α-arsenic triselenide, Co_As (site 1 of 2), 1 out of 16 by DFT (LDA) (remark: doubtful: it includes the strain energy of another functional's geometry) => substitution energy 1.1 eV
Ni6RhFe (space group P-6m2) by DFT-HSE06 => density of states within about 0.4 eV of the Fermi level 0.330 states/eV per atom, spin polarisation near the Fermi level -40.32 %, largest spin moment on one atom 3.457 μB
AlIn3O6 (space group P-6m2), neutral Va_O (next to 4 In), 30 atoms per supercell by DFT-r2SCAN => mean outward shift of the defect site's first shell of neighbours -0.161 Å, largest shift of a host atom 0.941 Å
RbICl (space group P-1), (100) surface plane, 13.7 Å slab by DFT (LDA) => ionization energy 5.5 eV
Sn2Ca4N (space group I4_1/amd), C_N, 1 out of 4 by DFT (LDA) => substitution energy 4.0 eV
AgScSrSe3 (space group Cmcm) by r²SCANh => computed band gap 1.8 eV
Al4Rh6WMo (space group I4/mmm) by optPBE-vdW => volume 14 Å³/atom
BiAg2O3 (space group Pnn2), Zn_Ag (3-fold site), 1 out of 8 by DFT (LDA) => computed widest gap near the Fermi level 1.136 eV, computed gap between filled and empty levels 0.000 eV; vs measured: undoped BiAg2O3 (orthorhombic Pnn2): band gap 1.25 eV (ceramic, spectroscopic ellipsometry)
TiGeO4 (space group Pmc2_1), Cl_O (next to 2 Ge and 1 Ti), 1 out of 16 by DFT-PBEsol (remark: doubtful: the moment doesn't fit the electron count, so bands are partly filled on this k-mesh) => net spin moment of the cell 0.860 μB, largest spin moment on one atom 0.178 μB
Hf2CSe (space group R3m), Zr substituting for Hf (site 1 of 2), 1 in 14 by OFR2 => density of states within about 0.4 eV of the Fermi level 0.176 states/eV per atom
Ni5Fe3Mn2 (space group P2/m), neutral Va_Mn, 30 atoms per supercell by SOGGA11 (remark: doubtful) => spin polarisation near the Fermi level -1.11 %, net spin moment of the cell 31.49 μB, largest spin moment on one atom 2.730 μB
In4P3Sb (space group P1), Al_In (site 1 of 8), 1 out of 16 by DFT-r2SCAN => substitution energy -0.4 eV
La8As3PSe4 (space group R-3m) by DFT-r2SCAN => density of states within about 0.4 eV of the Fermi level 0.421 states/eV per atom
MnFePt2Ni4 (space group Pmm2), neutral Ni vacancy (site 4 of 4), 32-atom cell by r²SCAN+rVV10 => density of states within about 0.4 eV of the Fermi level 0.553 states/eV per atom, spin polarisation near the Fermi level -37.26 %, net spin moment of the cell 41.94 μB, largest spin moment on one atom 3.909 μB
SnAg2Pd3 (space group P2/m), (001) surface plane, 13.9 Å slab by DFT-r2SCAN => mean distance to the nearest neighbour 2.752 Å, distance between the film's outermost nuclei 12.13 Å, shortest distance between two atoms 2.709 Å
CaTaN2 (space group R-3m) by DFT-PBEsol => lowest optical phonon at the zone centre (negative if imaginary) 166.0 cm⁻¹
Ba4BO7 (space group P1), middle pair by DFT-HSE06 (remark: doubtful: it includes the strain energy of another functional's geometry) => interaction energy of the pair (negative for attraction) -0.848 eV
ULi2N2 (space group P-3m1), (11-20) surface plane, 3.4 Å slab by HSEsol => ionization energy 2.5 eV
ErS (space group Fm-3m) by BEEF-vdW (remark: not the ground state) => density of states within about 0.4 eV of the Fermi level 2.410 states/eV per atom, spin polarisation near the Fermi level -92.18 %, largest spin moment on one atom 2.229 μB
ZnAgPdBa (space group R3m), (11-20) surface plane, 9.0 Å slab by DFT-PBEsol => work function 3.3 eV
Ir2Ti (space group Fd-3m) by DFT-PBEsol => volume 16 Å³/atom
CoNbP (space group Pnma), (010) surface plane, 7.1 Å slab by PET-MAD-S 1.6 (machine-learned potential) => surface energy 2.7 J/m2
O3-NaCoO2 (space group R-3m), (11-20) surface, 5.8 Å film by DFT-HSE06 (remark: doubtful) => electron affinity 2.8 eV
SnRh2Ti (space group I4/mmm), (100) surface plane, 4.1 Å slab by DFT-r2SCAN => computed band gap 0.0 eV
Al2Ag2PtPdY6Mg6 (space group P-6) by DFT-r2SCAN => formation energy -0.5 eV/atom
ZnHg2Te3 (space group I-4m2), Sb_Te (next to 4 Hg), 1 out of 15 by DFT-HSE06 => substitution energy 1.4 eV
TiZrGe2O8 (space group Cmm2), (010) surface plane, 9.8 Å slab by DFT (LDA) => computed smallest direct gap 1.122 eV
Ni6Zn2Ge (space group P-62m), (10-10) surface, 11.7 Å film by DFT-HSE06 (remark: doubtful: it includes the strain energy of another functional's geometry) => surface energy 1.8 J/m2
Al2Mn (space group Cmcm), Zn_Al (next to 6 Al and 6 Mn), 1 out of 24 by DFT-PBEsol (remark: not the ground state) => substitution energy 0.5 eV
AlCu2Ti (space group Fm-3m), Re_Cu, 1 out of 16 by r²SCAN+D3(BJ) => substitution energy 0.0 eV
Hf2NiSi2 (space group P4/mbm), (100) surface, 9.2 Å film by DFT-r2SCAN => surface energy 2.2 J/m2
Pd2P (space group P31m), Zn_Pd (11-fold site), 1 out of 18 by DFT (LDA) (remark: doubtful: it includes the strain energy of another functional's geometry) => substitution energy 0.9 eV